DFT results

Crystal & Symmetry & System & Functional & Remark & Result & experimental value \\
\hline
NaCl-type strontium sulphide & - & +1.2% uniaxial strain parallel to [111] & PET-OMAD-S (machine-learned potential) & - & isotropic average of the lattice thermal conductivity tensor at 300 K 10.03 W/m-K; κ$_{ph}$(300 K) perpendicular to the c axis 10.06 W/m-K; κ$_{ph}$ ∥ c at 300 K 9.968 W/m-K; average lattice thermal conductivity of the isotopically pure crystal at 300 K 10.09 W/m-K & - \\
AlPS4 & I-4 & - & DFT (PBEsol) & - & C$_{13}$ 23.31 GPa; C$_{33}$ 40.77 GPa; C$_{44}$ 26.89 GPa; Poisson's ratio from the Hill-averaged bulk and shear moduli 0.226; longitudinal sound velocity v$_l$ (polycrystalline) 4.438 km/s; S-wave velocity of the polycrystalline material 2.640 km/s & - \\
CdO (cadmium(II) oxide) & #225 & at 2 GPa & DFT (PBE) & - & V/N 13.3 Å³/atom & CdO (Fm-3m) at ambient pressure: volume 12.95 Å³/atom (diffraction) \\
rock salt barium monoxide & #225 & - & PET-OMAD-S (machine-learned potential) & - & V/N 20.9 Å³/atom & - \\
wurtzite ZnS & P63mc & +1.5% biaxial strain in the (0001) plane & DFT (PBEsol) & - & ε$_⊥$ (normal to the (0001) plane) -0.931 % & - \\
Na$_2$HgO$_2$ & #139 & at 7.5 GPa & HSE06@PBE & - & calculated VBM–CBM gap 2.77 eV & - \\
B6P & R-3m & - & DFT (PBEsol) & - & V/N 8.7 Å³/atom & - \\
Heusler HfNi$_2$Al & #225 & - & TPSS & - & N(E) within ~0.2 eV of E$_F$ 0.710 states/eV per atom; average band velocity magnitude at E$_F$ 3.892 10⁵ m/s & - \\
In$_2$AlP$_2$Sb & #156 & fixed Ga$_2$AlP$_2$Sb cell & DFT (PBEsol) & - & N(E) within ~0.2 eV of E$_F$ 0.134 states/eV per atom & - \\
wurtzite boron nitride & - & at 10 GPa & DFT (LDA) & - & directionally averaged hole effective mass (harmonic mean) 0.701 m0 & - \\
rutile-type silicon dioxide & - & uniaxially strained by -3.6% along [110], zero transverse strain & HSE06@PBE & - & calculated VBM–CBM gap 7.97 eV & unstrained SiO2 (P42/mnm): optical gap 8.75 eV (single crystal, 290 K, optical absorption threshold) \\
CuIr & P4/mmm & - & DFT (PBE) & - & calculated VBM–CBM gap 0.00 eV & - \\
zinc-blende AlP & F-43m & - & PBEsol on HSE06 bands + spin-orbit coupling & - & isotropic average of the electron mobility at T = 300 K 525.2 cm² V⁻¹ s⁻¹; hole mobility μ$_h$ at 300 K (averaged over directions) 96.91 cm² V⁻¹ s⁻¹ & electron mobility 80 cm²/(V s) (zincblende, 300 K, high-purity) \\
hcp strontium & #194 & - & CHGNet 0.3.0 (machine-learned potential) & without LO-TO splitting & highest Γ-point phonon frequency 87 cm⁻¹ & - \\
wurtzite aluminium nitride & #186 & (0001) in-plane biaxial strain of +1.5% & LDA (VWN) & - & directionally averaged hole effective mass (harmonic mean) 0.656 m0 & - \\
SrAl$_2$Ga$_2$ & #164 & - & PET-MAD-S 1.6 (machine-learned potential) & - & B$_0$ 45 GPa & - \\
rock salt zirconium mononitride & - & - & RPBE & - & formation energy per atom -1.58 eV per atom & formation enthalpy -87 kcal/mol (298 K) \\
OsO2 & P42/mnm & at 5 GPa & DFT (PBEsol) & - & intrinsic resistivity at 300 K 28.4 μΩ·cm & OsO2 (P42/mnm) at ambient pressure: resistivity 60 μΩ cm (single crystal, 300 K, approximate value) \\
vacancy-ordered double perovskite Cs2PbCl6 & Fm-3m & - & DFT (PBEsol) & without LO-TO splitting & highest Γ-point phonon frequency 262 cm⁻¹ & - \\
YAlN2 & P3m1 & at 3 GPa & DFT (PBE) & - & calculated VBM–CBM gap 1.86 eV & - \\
NiAs-type IrSn & - & (0001) in-plane biaxial strain of +0.8% & DFT (LDA) & - & N(E) within ~0.2 eV of E$_F$ 0.418 states/eV per atom; average band velocity magnitude at E$_F$ 7.501 10⁵ m/s & - \\
cubic dimagnesium silicide & - & (001) in-plane biaxial strain of -2.25% & DFT (PBEsol) & - & V/N 20.3 Å³/atom & unstrained Mg2Si (Fm-3m): volume 21.34 Å³/atom (diffraction) \\
hcp Hf & P63/mmc & +3% shear strain between [0001] and [11-20] & DFT (r2SCAN) & doubtful & average band velocity magnitude at E$_F$ 4.238 10⁵ m/s & - \\
3R-copper(I) gallium oxide & - & (0001) in-plane biaxial strain of +2% & DFT (LDA) & - & calculated VBM–CBM gap 1.08 eV & unstrained CuGaO2 (R-3m): band gap 2.55 eV (powder, optical absorption) \\
Ag$_3$Pb & #221 & - & DFT (PBE) & - & V/N 20.7 Å³/atom & - \\
Mg$_3$CdTe$_4$ & #215 & - & DFT (PBEsol) & - & density ρ 4.299 g/cm³; mean nearest-neighbour distance 2.791 Å; cell length a 6.453 Å; average distance from Cd to its 4 nearest neighbors 2.817 Å; average distance from Mg to its 4 nearest neighbors 2.787 Å & - \\
NbSiC$_2$ & #186 & - & DFT (PBEsol) & - & formation energy per atom 0.13 eV per atom & - \\
CuAu-ordered GaAlN2 & P-4m2 & -1% biaxial strain in the (001) plane & DFT (PBEsol) & - & V/N 10.8 Å³/atom & - \\
HfSiC2 & R3m & - & PET-OMat-S (machine-learned potential) & doubtful: the cell is unstable against strain in DFT & Voigt–Reuss–Hill shear modulus 53.00 GPa; Hill-averaged Young's modulus 143.1 GPa; C$_{11}$ 272.7 GPa; C$_{12}$ 85.84 GPa; C$_{13}$ 95.71 GPa; C$_{33}$ 343.8 GPa & - \\
Sr$_2$NCl (strontium nitride chloride) & #166 & - & DFT (LDA) & - & C$_{33}$ 102.2 GPa; C$_{44}$ 35.75 GPa; Poisson's ratio from the Hill-averaged bulk and shear moduli 0.256; longitudinal sound velocity v$_l$ (polycrystalline) 4.994 km/s; S-wave velocity of the polycrystalline material 2.862 km/s; elastic Debye temperature θ$_D$ 339.9 K & - \\
hexagonal hafnium diboride & - & - & DFT (r2SCAN) & - & intrinsic resistivity at 300 K 5.0 μΩ·cm & resistivity 10 μΩ cm \\
BeHgS$_2$ & #160 & +1.2% uniaxial strain parallel to [0001] & PET-OMat-S (machine-learned potential) & - & V/N 20.1 Å³/atom & - \\